Calculated properties

crystal; space group; system; measured; functional; remark; result
FeNiSi2; Pmn21; (010) surface, 10.6 Å film; -; LDA; doubtful; work function φ 5.0 eV
hexagonal sodium bismuthide(0001); P63/mmc, hexagonal; 19.3 Å film; Na3Bi (P63/mmc): band gap 0.36 eV (film, 1 layer, 5 K, scanning tunnelling spectroscopy); HSE; -; calculated E_g (direct) 0.401 eV
Ge3Si; P3m1, trigonal; -; -; GGA-PBEsol; -; calculated HOMO-LUMO gap 0.016 eV
In2CuNi; P4/mmm, tetragonal; -; -; GGA-PBE; -; calculated energy band gap 0.0 eV
V2H; I41/amd; N substituting for H, 12.5% N; -; GGA-PBEsol; -; average DOS within approximately ±0.4 eV of the Fermi level 0.619 states/eV per atom
RhLi4H4; I4/m, tetragonal; -; volume 9.18 Å³/atom (diffraction); GGA-PBEsol; -; volume per atom 9 Å³/atom
WTaS4; -; vanadium on the Ta site in a sheet, 1 in 6; -; GGA-PBE; -; average DOS within approximately ±0.4 eV of the Fermi level 0.394 states/eV per atom
Na2BaS2(11-20); P-3m1, trigonal; 13.6 Å film; -; r²SCAN; -; calculated E_g (direct) 3.058 eV
Zr4HfC2N3; Cm, monoclinic; P on the C site (P_{C}) (next to 2 Hf and 4 Zr), 1 in 6; -; GGA-PBEsol; -; average DOS within approximately ±0.4 eV of the Fermi level 0.263 states/eV per atom
W3VGe2Si6(100); C2/m, monoclinic; 3.9 Å film; -; GGA-PBEsol; -; average DOS within approximately ±0.2 eV of the Fermi level 1.053 states/eV per atom
HfTeS2; P21/m, monoclinic; neutral Te vacancy (V_{Te}), 32-atom cell; -; PBE+D3(BJ); -; average DOS within approximately ±0.4 eV of the Fermi level 0.072 states/eV per atom
Fe2GeSi(001); P21, monoclinic; 13.8 Å film; -; GGA-PBE; -; magnetic moment 0.7 μ_B/atom
Sb2SeTe2(010); C2/m, monoclinic; 8.4 Å film; -; GGA-PBE; doubtful: it includes the strain energy of another functional's geometry; surface energy per unit area 0.4 J/m2
Nb6TaP7; P-6m2, hexagonal; neutral P vacancy (V_{P}) (site 1 of 4), 42-atom cell, from the pure elements; -; GGA-PBE; doubtful; defect formation energy 3.8 eV
NbTa3S8; C2/m, monoclinic; neutral S vacancy (V_{S}) (site 1 of 4), 24-atom cell; -; PBE+D3(BJ); -; "average outward movement of the atoms coordinating the defect site -0.050 angstrom; maximum host-atom displacement Δr_max 0.087 angstrom"
Ni3CoB2(110); Fmm2, orthorhombic; 7.3 Å film; -; GGA-PBEsol; -; magnetic moment 0.2 μ_B/atom